| compound | space group | case | experiment | functional | remark | result |
|---|---|---|---|---|---|---|
| ordered Ni2Ge0.5Sn0.5 | P-6m2, No. 187 | under 5 GPa | - | r²SCAN | - | electronic density of states near the Fermi level (within about 0.2 eV) 0.572 states/eV per atom |
| LiIr | P-6m2 | - | - | SCAN | - | E_form -0.31 eV atom⁻¹ |
| Cs2NaAlCl6 | Fm-3m, No. 225 | - | - | r²SCAN | doubtful | orientationally averaged effective hole mass (harmonic average) 1.682 m0 |
| AlBNP | P-6m2, No. 187 | under 4 GPa | - | PBEsol+D3(BJ) | - | atomic volume 12.9 Å3/atom |
| Ti2TaRu3 | P4/mmm, No. 123 | - | - | PET-OMAD-S (machine-learned potential) | without LO-TO splitting | ω_max(Γ) 331 cm-1 |
| ordered InP0.25As0.75 | Cmm2, No. 35 | under biaxial strain of +3.6% in the (100) plane, other dimensions fixed | - | PET-OMAD-S+D3(BJ) (machine-learned potential) | - | energy relative to the unstrained structure 28.25 meV atom⁻¹; average in-plane stress (tensile positive) 4.368 GPa |
| TaPtS2Se2 | P-3m1, No. 164 | under biaxial strain of +1% in the (0001) plane, other dimensions fixed | - | PBE | - | electronic density of states near the Fermi level (within about 0.2 eV) 0.345 states/eV per atom |
| alpha-tungsten silicide | - | - | WSi2 (I4/mmm): highest zone-centre phonon = 450 cm⁻¹ (film, Raman scattering) | PBE | without LO-TO splitting | ω_max(Γ) 434 cm-1 |
| LiAgCO3 | Cc | - | - | PBE+D3(BJ) | doubtful: it includes the strain energy of another functional's geometry | E_form -1.34 eV atom⁻¹ |
| SrTiO3 (strontium titanium trioxide) | P63/mmc, No. 194 | uniaxial strain ε = -1% along [1-100] | - | rigid-ion Morse (force field) | - | energy relative to the unstrained structure 0.851 meV atom⁻¹; tension-positive uniaxial stress -2.154 GPa |
| Al5NP3As | Cm, No. 8 | - | - | PBE | - | average distance from the Al site to its first coordination shell 2.282 Å |
| perovskite magnesium metagermanate | Pnma, No. 62 | biaxially strained by +0.5% in the (001) plane | unstrained MgGeO3 (C2/c): volume = 10.88 Å³/atom (293 K, diffraction) | LDA | - | atomic volume 9.1 Å3/atom |
| β-trisilicon tetranitride | P63/m, No. 176 | biaxially strained by +1.5% in the (0001) plane | unstrained Si3N4 (γ, spinel, Fd-3m): band gap = 5.05 eV (direct) | HSE06@PBE | - | calculated electronic band gap 5.77 eV |
| MoSe2 (molybdenum(IV) selenide) | - | two-dimensional crystal | - | PBE | - | minimum optical phonon frequency ω_min at the Γ point (imaginary modes negative) 143.7 cm-1 |
| CeMo2CSi2 | P4/mmm, No. 123 | biaxially strained by +1.5% in the (110) plane | - | PBEsol | doubtful | electronic density of states near the Fermi level (within about 0.2 eV) 0.810 states/eV per atom |
| Zn2VAsO7 | C2/m, No. 12 | 0% unlike-species pairs, C2/m ordering | - | PBE0 | - | calculated electronic band gap 4.35 eV |